{"compound": "Ho2Fe3Sb4", "space_group": "I4/mmm", "method": "DFT-PBE", "unit-cell parameter a [Å]": 4.239, "c-axis lattice parameter [Å]": 42.04}
{"compound": "HfZr4O10", "space_group": "R-3m", "method": "MACE-MPA-0 (machine-learned potential)", "compression modulus [GPa]": 234}
{"compound": "antiperovskite Ca3SnO", "space_group": "Pm-3m", "system": "-1.5% biaxial strain in the (001) plane", "method": "DFT-PBEsol", "E_strained − E_unstrained [meV/atom]": 4.050, "mean biaxial stress (tension positive) [GPa]": -2.142}
{"compound": "InPbTe", "space_group": "R-3m", "system": "at 1.5 GPa", "method": "rev-vdW-DF2", "electronic DOS in a window of about ±0.2 eV centered on the Fermi energy [states/eV per atom]": 0.213}
{"compound": "InGaScAs3", "space_group": "P3m1", "method": "SevenNet-0 (machine-learned potential)", "Voigt–Reuss–Hill shear modulus [GPa]": 16.03, "Young's modulus (Voigt–Reuss–Hill average) [GPa]": 43.45, "elastic modulus C11 [GPa]": 70.59, "elastic modulus C12 [GPa]": 40.03, "elastic modulus C13 [GPa]": 35.75, "elastic modulus C33 [GPa]": 85.93}
{"compound": "YNiSb", "space_group": "F-43m", "method": "GW (G0W0 from PBE)", "calculated minimum direct band gap [eV]": 1.599}
{"compound": "CaPtGa", "space_group": "Pnma", "system": "-2% uniaxial strain along [100]", "method": "DFT-r2SCAN", "distance from platinum to the furthest atom in its first coordination sphere [Å]": 2.636, "mean strain normal to the load axis [%]": 0.632}
{"compound": "molybdenum(IV) telluride (MoTe2)", "system": "sheet", "method": "DFT (LDA)", "remark": "without LO-TO splitting", "ω_max(Γ) [cm^-1]": 299}
{"compound": "SnGeSi14", "space_group": "P-42m", "system": "+0.8% biaxial strain in the (001) plane", "method": "DFT-PBE", "unit-cell parameter a [Å]": 5.599, "c-axis lattice parameter [Å]": 11.04, "volumetric mass density [g/cm3]": 2.805, "average nearest-neighbor distance [Å]": 2.399, "shortest Si nearest-neighbour distance [Å]": 2.378, "distance from silicon to the furthest atom in its first coordination sphere [Å]": 2.557}
{"compound": "YScTa2O8", "space_group": "P2", "system": "-0.8% biaxial strain in the (001) plane", "method": "DFT-PBEsol", "unit-cell parameter a [Å]": 4.921, "cell length b [Å]": 5.606, "c-axis lattice parameter [Å]": 5.207, "volumetric mass density [g/cm3]": 7.225, "average nearest-neighbor distance [Å]": 1.962, "shortest Ta nearest-neighbour distance [Å]": 1.885}
{"compound": "monoclinic disodium carbonate", "system": "+1% biaxial strain in the (010) plane", "method": "DFT-PBE", "mean atomic volume [A^3/atom]": 12, "experiment": "unstrained Na2CO3 (C2/m): volume 11.56 Å³/atom (295 K, diffraction)"}
{"compound": "Na3VAs2Cl2", "space_group": "Fmm2", "system": "at 0.5 GPa", "method": "PET-OMAD-S+D3(BJ) (machine-learned potential)", "mean atomic volume [A^3/atom]": 22}
{"compound": "sodium monosilicide (NaSi)", "space_group": "Pm-3m", "method": "DFT-PBE", "electronic DOS in a window of about ±0.2 eV centered on the Fermi energy [states/eV per atom]": 0.421, "avg. Fermi velocity vF [10⁵ m/s]": 11.19, "energy per atom referenced to the C2/c structure [meV/atom]": 482.3}
{"compound": "InAlAsP", "space_group": "Pmm2", "method": "DFT-PBEsol", "mean atomic volume [A^3/atom]": 24}
{"compound": "CuInAl4S8", "space_group": "R3m", "system": "-1% biaxial strain in the (11-20) plane", "method": "DFT-PBE", "calculated minimum direct band gap [eV]": 1.076}
{"compound": "GaAl5N6", "space_group": "P-6m2", "method": "DFT-r2SCAN", "reciprocal of the direction-averaged inverse hole effective mass [m0]": 0.532}